DFT results

triclinic Cu2ZnGeTeSe3 (space group P1) by HSE06 → theoretical band gap 1.1 eV
trigonal Ti2Sn3S7Se3 (space group P3m1) by HSE06+D3(BJ) → theoretical band gap 0.7 eV
orthorhombic dicalcium cuprate (Ca2CuO3) (space group Immm) by optB88-vdW → theoretical band gap 0.0 eV [measured: band gap 1.7 eV (electron spectroscopy)]
rhombohedral RuCo2Ni2 (space group R-3m) by HISS → theoretical band gap 0.0 eV
tetragonal Zr2N (space group I41/amd), +4.5% biaxial strain in the (001) plane, other dimensions held by r2SCAN → theoretical band gap 0.0 eV
rhombohedral RbAg2RhF6 (space group R-3), +1.6% biaxial strain in the (11-20) plane, other dimensions held by r2SCAN+D3(BJ)-ATM+SOC → theoretical band gap 2.1 eV
orthorhombic ZrTi2HfO8 (space group Cmmm), on the lattice of ZrTi2GeO8 by TM → theoretical band gap 2.5 eV
rhombohedral lanthanum digermanide (LaGe2) (space group R-3m) by HSE06 → theoretical band gap 0.0 eV [measured: LaGe2 (ThSi2 type (tI12), I41/amd): band gap 0 eV (a metal, no gap)]
V2CP MAX phase (space group P63/mmc) by r2SCAN → theoretical band gap 0.0 eV
rhombohedral ordered AlAs0.2Sb0.8 (space group R3m), +2% uniaxial strain along [1-100] by HSE06 → theoretical band gap 1.0 eV
trigonal ordered ZnSe0.125Te0.875 (space group P3m1), -3% biaxial strain in the (10-10) plane by r2SCAN → theoretical band gap 1.1 eV
orthorhombic AlB2P2As (space group Imm2), at 7.5 GPa by PBE0 → theoretical band gap 1.5 eV
rhombohedral ordered Sr0.5Ba0.5F2 (space group R-3m) by TASK → theoretical band gap 9.8 eV
rhombohedral strontium tellurate (SrTeO4) (space group R-3m) by B1WC → theoretical band gap 1.4 eV
rhombohedral Ti3Te2Se (space group R32), on the lattice of Zr3Te2Se by HISS → theoretical band gap 0.0 eV
orthorhombic Ti4Bi2Sb5As (space group Amm2) by r2SCAN+D3(BJ)-ATM → theoretical band gap 0.0 eV
GePb5C2 (space group P3m1) by PBEsol → theoretical band gap 0.0 eV
tetragonal ordered BeSe0.25S0.75 (space group I4mm) by HSE06+D3 → theoretical band gap 4.1 eV
cubic cobalt phosphoselenide (CoPSe) (space group P213) by HSE06 → theoretical band gap 1.7 eV
rhombohedral RbGeP (space group R3m) by r2SCANh+SOC → theoretical band gap 1.3 eV
monoclinic LaScTa2O8 (space group C2) by LDA → theoretical band gap 3.6 eV
cubic VGe (space group P213), on the lattice of RuGe by HSE06 → theoretical band gap 0.0 eV
rhombohedral SrPdBr6 (space group R-3) by evGW0@PBEsol → theoretical band gap 2.5 eV
SrNbNO2 (space group P4mm), on the lattice of BaNbNO2 by DD-r2SCANH → theoretical band gap 3.3 eV [measured: unstrained SrNbNO2 (phase not stated): band gap 1.8 eV]
monoclinic In4NSbAs2 (space group Pm) by r2SCAN+D3(BJ)-ATM → theoretical band gap 0.0 eV
RuPtGa2 (space group Fm-3m) by r2SCAN → theoretical band gap 0.0 eV
trigonal nickel diselenide (NiSe2) (space group P-3m1), +1.2% biaxial strain in the (0001) plane by HSE06+D3(BJ) → theoretical band gap 0.0 eV
rhombohedral Sr2BiI (space group R-3m), on the lattice of Ca2BiI by SCAN0 → theoretical band gap 1.9 eV
orthorhombic CdZn4Se4Te (space group Imm2), at 1 GPa by HSE06 → theoretical band gap 1.6 eV
trigonal ZnHfN2 (space group P3m1) by HSE06 → theoretical band gap 3.0 eV
rhombohedral MgBi2Te4 (space group R-3m), +3.6% shear strain between [0001] and [1-100] by rVV10 → theoretical band gap 0.4 eV
BaPbLu4O8 (space group Amm2), +3% biaxial strain in the (001) plane, other dimensions held by DD-PBE0+SOC → theoretical band gap 4.4 eV